DFT results

Within MACE-MPA-0 (machine-learned potential), Na₁₂Hg₂CuAgO₈ (Amm2) is found to have an enthalpy of formation of -1.11 eV atom⁻¹.
Within GGA-PBEsol, Mo2Pt4NiSi5 (Pm) is found to have an atomic volume of 14.4 Å^3/atom.
Within PBE+U, KBa3V4O12 (Pmmm) is found to have an atomic volume of 12.4 Å^3/atom.
Within MACE-MPA-0 (machine-learned potential), LN (LiNbO₃) (C2/m) (uniaxial strain ε = +1.6% along [100]) is found to have an atomic volume of 12.8 Å^3/atom. As measured, unstrained LiNbO3 (R3c) has a volume of 10.62 Å³/atom (300 K, diffraction).
CrFeCoAg (F-43m) was studied in LDA, where its D(E) averaged from about 0.2 eV below to about 0.2 eV above EF equals 1.970 states/eV per atom, its mean Fermi velocity ⟨vF⟩ equals 1.263 10⁵ m/s, its spin polarization near EF equals 13.13 % and its largest on-site spin moment equals 2.449 μ_B.
HfSiC2 (P63mc) was studied in GGA-PBEsol, where its enthalpy of formation equals -0.05 eV atom⁻¹.
Within GGA-PBEsol, Cs2AgGaCl6 (P4/mmm) is found to have an a of 5.054 Å, a unit-cell edge length c of 10.38 Å, a mass per unit volume of 4.110 g/cm^3, an average distance from each atom to its closest neighbor of 2.657 Å, a shortest center-to-vertex distance in the Ag coordination polyhedron of 2.527 Å and a longest center-to-vertex distance in the Ag coordination polyhedron of 2.527 Å.
GeSi3 (R3) was studied in HSE06@PBE, where its computed E_gap equals 0.93 eV.
Zn2GeS3 (P3m1) was studied in LDA, where its enthalpy of formation equals -0.60 eV atom⁻¹.
SrAgCrF₇ (C2) was studied in PBE+U, where its atomic volume equals 14.9 Å^3/atom.
Within LDA, CdAl₂HfO₆ (P3̄m1) (+1.5% equibiaxial strain in (0001)) is found to have an atomic volume of 11.0 Å^3/atom.
Within PBE+U, ordered W₀.₇₅Mo₀.₂₅O₃ (P4) is found to have a me* of 0.28 m_0.
Within r²SCAN, CuAgN₂O₄ (Cm) is found to have a computed Eg (direct) of 1.738 eV.
Within HSE06@PBE, ZrSi₅N₈ (I4̄) (+1.5% biaxial strain in (001), no Poisson relaxation) is found to have a computed Eg (direct) of 4.703 eV.
Within GGA-PBE, Ta₄VC₅ (C2/m) (9 GPa) is found to have a computed E_gap of 0.00 eV.
Ti₂Te₃ (P3̄1c) was studied in PET-OMat-S (machine-learned potential), where its atomic volume equals 25.6 Å^3/atom.
TaNbMoP₃ (Amm2) was studied in PET-MAD-S 1.6 (machine-learned potential), where its atomic volume equals 15.3 Å^3/atom.
ZnNi₂O₄ (I4₁/a) was studied in LDA, where its magnetic moment equals 0.28 μB per atom.
Within r²SCAN+rVV10, NbW3S2Se6 (Pm) (remark: doubtful: it includes the strain energy of another functional's geometry) is found to have an enthalpy of formation of -0.75 eV atom⁻¹.
InGa₂N₃ (Cm) (+1% equibiaxial strain in (100)) was studied in GGA-PBE, where its me* equals 0.08 m_0.
Within PBE+U, LiCoGe₂O₆ (C2/c) is found to have an enthalpy of formation of -1.92 eV atom⁻¹.
Cr₅B₃ (I4/mcm) (uniaxial strain ε = -2.4% along [001]) was studied in GGA-PBE, where its atomic volume equals 9.1 Å^3/atom. Measurements on unstrained Cr5B3 (I4/mcm) find a volume of 9.91 Å³/atom (diffraction).
LiAgFeTe₂ (C2/m) was studied in GGA-PBEsol (remark: not the ground state), where its D(E) averaged from about 0.2 eV below to about 0.2 eV above EF equals 0.924 states/eV per atom, its spin polarization near EF equals -68.45 % and its largest on-site spin moment equals 2.856 μ_B.
Within GW (G0W0 from PBE), Sc₂GaN₃ (I4/mmm) is found to have a computed Eg (direct) of 1.414 eV.
Heusler Ni₂MnSn was studied in WC, where its magnetic moment equals 1.01 μB per atom. In the lab, Ni2MnSn (Fm-3m) shows a saturation moment per atom of 1.012 μB (saturation magnetisation).
Within HSE, příbramite (copper antimony diselenide) (+3% equibiaxial strain in (001)) is found to have a computed E_gap of 1.08 eV. As measured, unstrained CuSbSe2 (Pnma) has a band gap of 1.09 eV.
Within PBE0@PBE, BaMgC₂O₆ (R3̄c) is found to have a computed E_gap of 7.32 eV.
Al₃As₂Sb (P3m1) was studied in PET-OMat-S+D3(BJ) (machine-learned potential), where its min. optical phonon freq. at Γ (imag. as negative) equals 49.32 cm⁻¹.
RbCaInP₂ (P4̄m2) (+2.4% biaxial strain in (001), no Poisson relaxation) was studied in GGA-PBEsol, where its computed Eg (direct) equals 0.771 eV.
Within MACE-MPA-0+D3(BJ) (machine-learned potential), TlInP₂ (R3m) (-2% equibiaxial strain in (112̄0)) is found to have an energy difference ΔE with respect to the unstrained lattice of 6.337 meV atom⁻¹ and a mean in-plane normal stress in the tension-positive convention of -1.885 GPa.
Within SevenNet-l3i5 (machine-learned potential), Ti₄TaGa₄Al (C2/m) is found to have an enthalpy of formation of -0.43 eV atom⁻¹.
CdHg4ZnSe6 (Cm) was studied in PET-OMat-S (machine-learned potential), where its min. optical phonon freq. at Γ (imag. as negative) equals 23.44 cm⁻¹.